First-principles data

At the r²SCAN+rVV10 level, Ba2CdTe3 (space group Pnma) shows a cell volume per atom of 37.4 A^3/atom. In the lab, Ba2CdTe3 (Pnma) shows a volume of 37.20 Å³/atom (293 K, diffraction).

According to r2SCAN, AgNiTi₄ (space group P4/mmm, tetragonal) (no spin) has a cell volume per atom of 15.8 A^3/atom.

According to optB86b-vdW, HoSBr (space group Pmmn) has a cell volume per atom of 28.5 A^3/atom.

According to r2SCAN, Cu₂TlO₂ (space group Pbcm, orthorhombic) has a cell volume per atom of 15.2 A^3/atom. In the lab, Cu2TlO2 (Imma) shows a volume of 14.99 Å³/atom (diffraction).

According to r²SCANh, LiCu7In8S16 (space group I-4) has a cell volume per atom of 21.3 A^3/atom.

According to r²SCAN+rVV10, ordered ZnSe₀.₇₅S₀.₂₅ (space group I4̄2m, tetragonal) has a cell volume per atom of 21.6 A^3/atom.

At the r2SCAN level, Ga₂Rh₅As (space group Pbam, orthorhombic) shows a cell volume per atom of 13.9 A^3/atom.

At the r²SCAN+rVV10 level, ordered In₀.₈₇₅Al₀.₁₂₅As (space group F4̄3m, cubic) shows a cell volume per atom of 27.4 A^3/atom.

According to r²SCAN+rVV10, RuAsTe (space group P2₁/c, monoclinic) has a cell volume per atom of 19.7 A^3/atom.

At the HSEsol level, K8Ag8Bi7InCl40 (space group P-1) shows a cell volume per atom of 30.7 A^3/atom.

At the r²SCAN+rVV10 level, Pd₂S₃ (space group Cmcm, orthorhombic) shows a cell volume per atom of 20.0 A^3/atom.

At the r²SCANh level, In₂Mg₃Se₆ (space group R3̄m, rhombohedral) shows a cell volume per atom of 25.1 A^3/atom.

At the r²SCAN+rVV10 level, BiAg₂CsS₃ (space group P2₁/c, monoclinic) shows a cell volume per atom of 26.2 A^3/atom. Experiment gives it a volume of 26.34 Å³/atom (diffraction).

According to r2SCAN, GaNi₄La₂Si₃ (space group P4̄m2, tetragonal) has a cell volume per atom of 16.4 A^3/atom.

At the r²SCAN+U level, β-BiFeO3 (space group Pnma) shows a cell volume per atom of 12.0 A^3/atom. As measured, BiFeO3 (R3c) has a volume of 12.40 Å³/atom (10 K, diffraction).

According to r2SCAN, AlMg₁₁Ca (space group C2/m, monoclinic) has a cell volume per atom of 23.5 A^3/atom.